First-principles data

| formula | space group | case | lab value | method | remark | result |
|---|---|---|---|---|---|---|
| SnGe₂SiO₈ | P2/m, #10 | - | - | r2SCAN meta-GGA | - | volume 9.6 Å³/atom |
| SrPtIn₂ | Cmcm, #63 | (0 0 1)-oriented surface, 8.0 Å thick | - | GGA-PBEsol | doubtful: it includes the strain energy of another functional's geometry | surface energy 1.10 J/m2 |
| Fe2PtPd | Pmmm | (110) surface, 6.5 Å film | - | GGA-PBE | doubtful: it includes the strain energy of another functional's geometry | surface energy 1.84 J/m2 |
| zinc-blende AlP | F4̄3m, #216 | (1 1 0)-oriented surface, 11.6 Å thick | - | DFT-LDA | - | electron affinity 4.60 eV |
| InGaSc₂O₆ | Cm, #8 | - | - | GGA-PBE | - | calculated band gap 3.19 eV |
| TaSiC₂ | R3m, #160 | - | - | GGA-PBEsol | - | elastic constant C13 110.0 GPa; elastic constant C33 398.9 GPa; elastic constant C44 49.25 GPa; Poisson's ratio (Hill average) 0.309; longitudinal speed of sound in a polycrystal 6.466 km/s; transverse speed of sound in a polycrystal 3.400 km/s |
| Sr2RuFeO6 | Fm-3m | - | - | r2SCAN meta-GGA | not the ground state; doubtful: the cell isn't fully relaxed | density of states within about 0.4 eV of the Fermi level 0.614 states/eV per atom; spin polarisation near the Fermi level 16.52 %; largest spin moment on one atom 4.005 μB |
| Cu₂O | Pn3̄m, #224 | (1 1 1)-oriented surface, 9.8 Å thick | - | vdW-DF-cx | doubtful: it includes the strain energy of another functional's geometry | surface energy 1.03 J/m2 |
| Ru₂Cu₃Al₅ | C2/m, #12 | (1 1 0)-oriented surface, 11.9 Å thick | - | r2SCAN meta-GGA | - | density of states within about 0.2 eV of the Fermi level 0.364 states/eV per atom |
| AgAlTe2 | P3m1 | (11-20) surface, 6.6 Å film | bulk AgAlTe2 (I-42d): band gap 2.27 eV (300 K, room-temperature measurement quoted from Tell et al.) | GGA-PBE | - | calculated band gap 0.52 eV |
| LaGe₂TaO₈ | I4̄m2, #119 | - | - | GGA-PBEsol | - | mean electron effective mass 0.43 m_e |
| theta-Al₂O₃ | - | (1 0 0)-oriented surface, 17.4 Å thick | - | DFT-LDA | - | ionization energy 7.18 eV |
| InAlN₂ | P3m1, #156 | (112̄0)-oriented surface, 5.0 Å thick | - | GGA-PBEsol | - | ionization energy 5.19 eV |
| TaNbP₂ | Imm2, #44 | -2% biaxial strain in the (001) plane, {001} in the parent tetragonal cell | - | GGA-PBE | - | lattice constant a 3.265 Å; lattice constant b 3.280 Å; lattice constant c 11.66 Å |
| In₃AlP₄ | P3m1, #156 | (112̄0)-oriented surface, 10.2 Å thick | In3AlP4 (alloy, P63mc): band gap 2.05 eV (nanostructure, 300 K, cathodoluminescence) | HSE06@PBE | - | calculated smallest direct gap 2.250 eV |
| In₅PAs₄ | I4̄, #82 | (1 0 0)-oriented surface, 9.6 Å thick | - | PET-OMat-S (machine-learned potential) | - | surface energy 0.66 J/m2 |
| C54 TiGe2 | Fddd | (001) surface, 13.2 Å film | - | GGA-PBE | - | mean distance to the nearest neighbour 2.635 Å; distance between the film's outermost nuclei 11.32 Å; shortest distance between two atoms 2.577 Å |
| LiMgAs | F-43m | (110) surface, 6.6 Å film | - | r2SCAN meta-GGA | - | mean distance to the nearest neighbour 2.605 Å; distance between the film's outermost nuclei 4.495 Å; shortest distance between two atoms 2.561 Å |
| TiTaN | Cmmm, #65 | (1 0 0)-oriented surface, 7.0 Å thick | - | GGA-PBEsol | - | work function 3.04 eV |
| TaNbC2 | P4/mmm | (110) surface, 8.9 Å film | - | GGA-PBEsol | - | mean distance to the nearest neighbour 2.127 Å; distance between the film's outermost nuclei 6.761 Å; shortest distance between two atoms 2.041 Å |
| Al2InGaP4 | P-42m | - | - | CHGNet 0.3.0 (machine-learned potential) | - | highest zone-centre vibration of the computed cell 289.4 cm⁻¹; energy of mixing from In3GaP4 and Al3GaP4 in the P-43m structure -15.32 meV/atom |
| Fe₇Ni | Im3̄m, #229 | substitutional copper on the nickel site, 1 of 4 replaced | - | GGA-PBE | - | lattice constant a 5.701 Å; mean distance from the doped site to its 8 nearest neighbours 2.477 Å; change in volume per atom -0.111 % |
| cubic SnTe | - | (0 0 1)-oriented surface, 12.6 Å thick | bulk SnTe (NaCl type, Fm-3m): band gap 0.3 eV | WC | - | calculated band gap 0.36 eV |
| 211 MAX phase V₂AlC | - | neutral vacancy on the aluminum sublattice, pure-element reservoirs, 32-atom supercell | - | PET-OMAD-S (machine-learned potential) | - | formation energy 2.70 eV |
| TiSnS₂Se₂ | P3m1, #156 | neutral tin self-interstitial, cell size N_atoms = 24 | - | r²SCAN+D3(BJ) | - | largest shift of a host atom 0.397 Å |
| Ga₄AsPSb₂ | Pm, #6 | neutral phosphorus self-interstitial, cell size N_atoms = 32 | - | DFT-LDA | - | calculated gap between filled and empty levels 0.000 eV |
| Ge₃C | P6₃mc, #186 | neutral vacancy on the germanium sublattice (next to 1 C), cell size N_atoms = 32 | - | AM05 | doubtful | density of states within about 0.4 eV of the Fermi level 0.200 states/eV per atom |
| PtNiAl2 | Pmn21 | (100) surface, 8.3 Å film | - | GGA-PBE | - | work function 4.74 eV |
| Mo₃ReS₇Te | P3m1, #156 | neutral vacancy on the sulfur sublattice (site 5 of 7), pure-element reservoirs, 36-atom supercell | - | r2SCAN meta-GGA | doubtful: it includes the strain energy of another functional's geometry | formation energy 2.97 eV |
| In₄GaPAs₄ | R3m, #160 | (112̄0)-oriented surface, 8.4 Å thick | - | GGA-PBEsol | - | surface energy 0.55 J/m2 |
| WTiO4 | Imm2 | - | - | GGA-PBEsol | - | volume 16.1 Å³/atom |
| Al₂B₄PN₅ | C222, #21 | - | - | RPBE | doubtful: it includes the strain energy of another functional's geometry | energy of mixing from AlB2N3 and AlB2P3 in the I-4m2 structure 166.9 meV/atom |